When NbTaC2 (P-6) (biaxially strained by +1.6% in the (0001) plane) is calculated with PET-OMat-S (machine-learned potential), the average volume per atom is 12.6 A^3/atom.
We ran rev-vdW-DF2 on GeHfCSn (R3m) and found that its average volume per atom is 20.9 A^3/atom.
We ran DFT-PBEsol on Ta2Mo (Fmmm) (remark: without LO-TO splitting) and found that its highest Γ-point phonon frequency is 202 cm⁻¹.
We ran GFN1-xTB (tight binding) on HfGeSi4N8 (R3m) and found that its lowest optical phonon frequency at Γ (imaginary shown as negative) is 132.4 cm⁻¹.
When PbSnO3 (Amm2) is calculated with GLLB-SC, the hole effective mass (harmonic mean over directions) is 1.021 mₑ.
When NbTi4N5 (I4/m) (biaxially strained by -1.5% in the (001) plane) is calculated with DFT-r2SCAN, the strain along the (001) plane normal is 0.668 %.
When NbTa3As3P (C2) is calculated with DFT-HSE06 (remark: doubtful: the step to a band edge, which was taken from another method's bands, may not hold here), the computed minimum direct band gap is 0.279 eV.
We ran DFT-PBEsol on Zr2SrBaO6 (Fm-3m) and found that its me* is 0.47 mₑ.
We ran DFT-PBEsol on GaZn2AgO4 (P2/m) (uniaxial [001] strain of +2.4%) and found that its average volume per atom is 11.3 A^3/atom.
We ran DFT (LDA) on Ca2Mg4SbBi3 (Cm) and found that its average volume per atom is 28.3 A^3/atom.
We ran PBE+rVV10L on Ru3LaSi2 (P6/mmm) and found that its average volume per atom is 16.7 A^3/atom. As measured, Ru3LaSi2 (P63/m) has a volume of 16.55 Å³/atom (diffraction).
When InAlO3 (R-3c) is calculated with DFT-PBEsol, the computed minimum direct band gap is 2.133 eV.
We ran optB88-vdW on TlAuSe2 (I-4m2) (biaxially strained by +0.5% in the (001) plane) and found that its density of states within about 0.2 eV of the Fermi energy is 0.825 states/eV per atom, its Fermi velocity averaged over the Fermi surface is 3.638 10⁵ m/s, its strain energy per atom is 0.059 meV per atom and its avg. in-plane stress (+ = tension) is 0.096 GPa.
We ran DFT-PBEsol on TiScO3 (Pm-3m) (at p = 4 GPa) and found that its unit cell dimension a is 3.776 Å, its crystallographic density Dx is 4.345 g/cm³, its mean distance to the closest neighbouring atom is 2.044 Å and its mean distance between the scandium site and the 12 closest atoms is 2.670 Å.
We ran DFT-PBEsol on Ag3Al (Pm-3m) and found that its lowest optical phonon frequency at Γ (imaginary shown as negative) is 97.09 cm⁻¹.
When a 2D slab of SnSiS2Se2 is calculated with DFT-r2SCAN (remark: doubtful), the electron affinity is 5.85 eV.